Calculated properties

monoclinic SrTi2O5 [C2] | r2SCAN meta-GGA | volume 12.2 Å^3/atom; vs experimental value: SrTi2O5 (Cmm2): volume = 24.65 Å³/atom (diffraction)
orthorhombic ordered Sc0.5Ga0.5N [Pna21] | HSE06 hybrid DFT | volume 12.7 Å^3/atom
rhombohedral CdGaAsS [R3m] | HSE06 hybrid DFT | volume 24.1 Å^3/atom
Rb2N2Cl [C2/m] | vdW-DF3-opt2 | volume 26.5 Å^3/atom
tetragonal CuIn2PS2 [I-4m2] | HSE06 hybrid DFT | volume 22.9 Å^3/atom
orthorhombic ZrAsTe [Immm] | r2SCAN+D4 | volume 23.9 Å^3/atom
CaSn2O3 [Pnma] | r2SCAN meta-GGA | volume 17.6 Å^3/atom
orthorhombic Ba2IrO5 [Pnma] | r2SCAN meta-GGA | volume 15.1 Å^3/atom
PtPb2 [Fm-3m] | r2SCAN meta-GGA | volume 25.7 Å^3/atom
monoclinic NaGaP [C2/m] | HSE06 hybrid DFT | volume 21.5 Å^3/atom
orthorhombic Li3Ag [Pmmn] | r2SCAN meta-GGA | volume 16.8 Å^3/atom
trigonal BaLa4Ti4O15 [P3c1] | HSEsol | volume 12.2 Å^3/atom
antifluorite magnesium germanide | r2SCAN meta-GGA | volume 21.5 Å^3/atom
rhombohedral K4HgP2 [R-3m] | HSE06+D3 | volume 33.5 Å^3/atom; vs experimental value: volume = 35.78 Å³/atom (diffraction)
rhombohedral CuNbO3 [R3c] | r2SCAN+U | volume 11.2 Å^3/atom; vs experimental value: CuNbO3 (C2/m): volume = 13.54 Å³/atom (diffraction)
LiSi2N3 [Cmc21] | r2SCAN meta-GGA | volume 9.7 Å^3/atom
cubic magnesium telluride [F-43m] | r2SCAN meta-GGA | volume 33.8 Å^3/atom; vs experimental value: MgTe (P63mc): volume = 33.00 Å³/atom (diffraction)
Li2CdGeS4 [Pmn21] | r2SCANh | volume 21.2 Å^3/atom; vs experimental value: volume = 21.10 Å³/atom (296 K, diffraction)
Cu2InGaS4 [I-4] | r2SCANh | volume 19.9 Å^3/atom
rhombohedral InSnTe [R-3m] | r2SCAN+rVV10 | volume 35.8 Å^3/atom
orthorhombic Hf6PtC4 [Cmcm] | r2SCAN+rVV10 | volume 14.5 Å^3/atom
orthorhombic Ba2Sc2O5 [Ima2] | PBE0 | volume 16.2 Å^3/atom
TlHfSe2 [P-3m1] | r2SCAN+rVV10 | volume 25.4 Å^3/atom
triclinic La2W2O9 [P-1] | r2SCAN meta-GGA | volume 13.5 Å^3/atom; vs experimental value: volume = 13.37 Å³/atom (293 K, diffraction)